- cubic PtInGa (F-43m), substitutional nickel on the platinum site, 1 in 8: GGA-PBEsol lattice constant a 6.126 Å, mean distance from the doped site to its 8 nearest neighbours 2.560 Å, change in volume per atom -1.736 %
- tetragonal MoPO5 (P4/n), substitutional germanium on the phosphorus site, 1 in 4: GGA-PBEsol lattice constant a 6.270 Å, lattice constant c 4.193 Å, mean distance from the doped site to its 4 nearest neighbours 1.737 Å, change in volume per atom 1.593 %
- rocksalt CdS (110) surface, 9.5 Å film: HSE electron affinity 4.95 eV; vs expt.: CdS (P63mc): electron affinity = 4.5 eV
- orthorhombic TiSnSe4 (Imma): GGA-PBEsol energy of formation -0.68 eV/atom
- tetragonal Pd4S (P-42_1c), substitutional selenium on the sulfur site, 1 in 8: r²SCAN+SOC density of states within about 0.4 eV of the Fermi level 0.549 states/eV per atom
- trigonal TiNbAlC (10-10) surface (P-3m1), 5.3 Å film: GGA-PBE density of states within about 0.2 eV of the Fermi level 0.742 states/eV per atom
- orthorhombic TiTa3C4 (Pmmm), substitutional hafnium on the tantalum site (site 2 of 2), 1 in 12: GGA-PBE density of states within about 0.4 eV of the Fermi level 0.301 states/eV per atom
- trigonal ScCu2InO4 (P-3m1), substitutional zinc on the indium site, under -1% of biaxial strain in the (0001) plane, 1 in 4: GGA-PBEsol largest spin moment on one atom 0.097 μB
- trigonal ordered InSe0.5S0.5 (P3m1), isolated sheet, 2 layers: HSE06@PBE electron affinity 4.25 eV
- tetragonal Ni3Fe (P4/mmm), substitutional gallium on the iron site, under +2.4% of biaxial strain in the (001) plane, 25% Ga: revPBE density of states within about 0.4 eV of the Fermi level 0.780 states/eV per atom, spin polarisation near the Fermi level -47.70 %, net spin moment of the cell 15.02 μB, largest spin moment on one atom 2.798 μB
- AuCu3-type YIn3 (Pm-3m): GGA-PBEsol volume 23.6 Å³/atom; vs expt.: volume = 24.33 Å³/atom (diffraction)
- trigonal WSTe (P-3m1), isolated sheet, 5 layers: r²SCAN (remark: doubtful) ionization energy 5.15 eV
- karrooite (MgTi2O5), (001) face, 15.0 Å film: revTPSS computed band gap 2.41 eV; vs expt.: bulk MgTi2O5 (Cmcm): band gap = 3.6 eV (298 K)
- cubic NiSi2 (Fm-3m), substitutional arsenic on the silicon site, 1 in 16: GGA-PBE substitution energy 0.77 eV
- monoclinic ordered Cd0.2Hg0.4Zn0.4Te (Cm), neutral tellurium monovacancy (next to 2 Hg and 2 Zn), 30-atom cell: LDA mean outward shift of the defect site's first shell of neighbours -0.186 Å, largest shift of a host atom 0.895 Å
- ZrRuN2 (R-3m), (11-20) surface, 9.9 Å film: GGA-PBE work function 4.03 eV
- monoclinic BiSbS3 (Cm), isolated sheet, 2 layers: LDA mean electron mass 0.41 m_e
- monoclinic Co3NiSi4 (001) surface (P2_1), 8.9 Å film: r²SCAN work function 4.73 eV
- cubic ordered Mo0.875W0.125 (Im-3m), neutral molybdenum on the tungsten site, 32-atom cell, Mo-rich: PET-OMat-S (machine-learned potential) defect formation energy 0.00 eV
- orthorhombic Ca3NAs (001) surface, 6.6 Å film: GGA-PBEsol mean distance to the nearest neighbour 2.409 Å, distance between the film's outermost nuclei 5.583 Å, shortest distance between two atoms 2.191 Å
- BC15, isolated sheet, close pair: GGA-PBEsol ionization energy 5.29 eV
- cubic ordered Sn0.5Ge0.5 (F-43m): LDA Poisson's ratio (Hill average) 0.228, longitudinal speed of sound in a polycrystal 4.245 km/s, transverse speed of sound in a polycrystal 2.520 km/s, elastic Debye temperature 276.1 K
- orthorhombic Sc2MnS3 (Immm): PET-OMat-S (machine-learned potential) (remark: not the ground state) energy of formation -1.44 eV/atom
- VSi2, (001) film, about 10 Å thick, with Nb for the outermost V: RPBE density of states within about 0.2 eV of the Fermi level 0.634 states/eV per atom